When monoclinic ordered Cd0.5Zn0.5Te [No. 8] (ε_biax = -3% in the (001) plane) is calculated with DFT (r2SCAN), the mean atomic volume is 31 Å^3/atom.

When trigonal ordered Ge0.25Si0.75 [No. 156] is calculated with SevenNet-0 (machine-learned potential), the mean atomic volume is 21 Å^3/atom.

We ran PET-OMAD-S (machine-learned potential) on tetragonal YPt2Ga2 [No. 139] (ε_biax = -4.5% in the (110) plane) and found that its mean atomic volume is 18 Å^3/atom.

When W2Mo2S3Se5 [Pm] (+2.4% biaxial strain in the (001) plane) is calculated with PBE+D3(BJ), the mean atomic volume is 20 Å^3/atom.

We ran DFT (r2SCAN) on monoclinic ordered Mg0.25Hg0.75O [No. 6] and found that its mean atomic volume is 16 Å^3/atom.

We ran MACE-MPA-0+D3(BJ) (machine-learned potential) on tetragonal ordered SrHf0.5Zr0.5O3 [No. 87] and found that its mean atomic volume is 14 Å^3/atom.

We ran DFT (PBEsol) on CuPtAsI [P3m1] and found that its mean atomic volume is 20 Å^3/atom.

Measurements on InN (P63mc) find a volume of 15.39 Å³/atom (diffraction). When rocksalt indium(III) nitride [No. 225] is calculated with PET-MAD-S 1.6 (machine-learned potential), the mean atomic volume is 13 Å^3/atom.

When tetragonal YCu4Al8 [No. 139] (under uniaxial strain of +3% in the [110] direction) is calculated with PET-OMAD-S (machine-learned potential), the mean atomic volume is 15 Å^3/atom.

We ran PET-MAD-S 1.6 (machine-learned potential) on rhombohedral Hg2PF [No. 160] and found that its mean atomic volume is 23 Å^3/atom.

When orthorhombic ordered Hf0.5Ti0.5FeH [No. 38] is calculated with MACE-MPA-0 (machine-learned potential), the mean atomic volume is 10 Å^3/atom.

When rhombohedral Li2SnWO6 [No. 146] is calculated with LAK, the mean atomic volume is 11 Å^3/atom.

When tetragonal CaSnO2S [No. 123] is calculated with DFT (PBE), the mean atomic volume is 17 Å^3/atom.

We ran DFT (PBEsol) on tetragonal SmLaSb2Te2 [No. 99] and found that its mean atomic volume is 29 Å^3/atom.

When TiSiC2 [P3m1] is calculated with SevenNet-l3i5 (machine-learned potential), the mean atomic volume is 12 Å^3/atom.

We ran DFT (PBEsol) on hexagonal ordered Ti2Ga0.5Al0.5C [No. 187] and found that its mean atomic volume is 13 Å^3/atom.

We ran DFT (PBE) on hexagonal NbRh2 [No. 181] (external pressure of 4.5 GPa) and found that its mean atomic volume is 15 Å^3/atom.

When tetragonal Hf3NbO8 [No. 123] is calculated with DFT (PBE), the mean atomic volume is 11 Å^3/atom.

When tetragonal WIrO6 [No. 123] (ε_biax = +1% in the (100) plane) is calculated with PET-MAD-S 1.6 (machine-learned potential), the mean atomic volume is 14 Å^3/atom.

We ran PW91 on trigonal GeSi2 [No. 156] and found that its mean atomic volume is 22 Å^3/atom.

In the lab, ZrB2 (P6/mmm) shows a volume of 10.18 Å³/atom (diffraction). We ran DFT (PBEsol) on AlB2-type zirconium boride [No. 191] and found that its mean atomic volume is 10 Å^3/atom.

We ran PET-MAD-S 1.6 (machine-learned potential) on monoclinic PdPt2NiSi4 [No. 6] (external pressure of 8 GPa) and found that its mean atomic volume is 14 Å^3/atom.

When tetragonal HfCoGa5 [No. 123] is calculated with MACE-MPA-0 (machine-learned potential), the mean atomic volume is 16 Å^3/atom.

We ran MACE-MPA-0+D3(BJ) (machine-learned potential) on monoclinic BiSbTe3 [No. 11] (ε_biax = -1% in the (001) plane) and found that its mean atomic volume is 33 Å^3/atom.

When LuInGa2O6 [R3] (-0.8% biaxial strain in the (0001) plane) is calculated with DFT (PBEsol), the mean atomic volume is 11 Å^3/atom.

Experiment gives SiO2 (P42/mnm) a volume of 7.79 Å³/atom (diffraction). We ran DFT (PBEsol) on rutile-type silicon dioxide and found that its mean atomic volume is 8 Å^3/atom.

We ran PET-OMat-S (machine-learned potential) on orthorhombic TiMo [No. 65] (external pressure of 12 GPa) and found that its mean atomic volume is 15 Å^3/atom.

We ran PBE+D3(BJ) on WPBr [P-6m2] and found that its mean atomic volume is 18 Å^3/atom.

When rhombohedral W2CSi [No. 166] is calculated with DFT (r2SCAN), the mean atomic volume is 13 Å^3/atom.

We ran AM05 on tetragonal LuYAl2O6 [No. 123] (external pressure of 6 GPa) and found that its mean atomic volume is 10 Å^3/atom.

We ran DFT (PBE) on monoclinic LuGa3O6 [No. 8] (ε_biax = -1.2% in the (010) plane) and found that its mean atomic volume is 12 Å^3/atom.

We ran DFT (PBE) on hexagonal CoPd [No. 187] and found that its mean atomic volume is 13 Å^3/atom.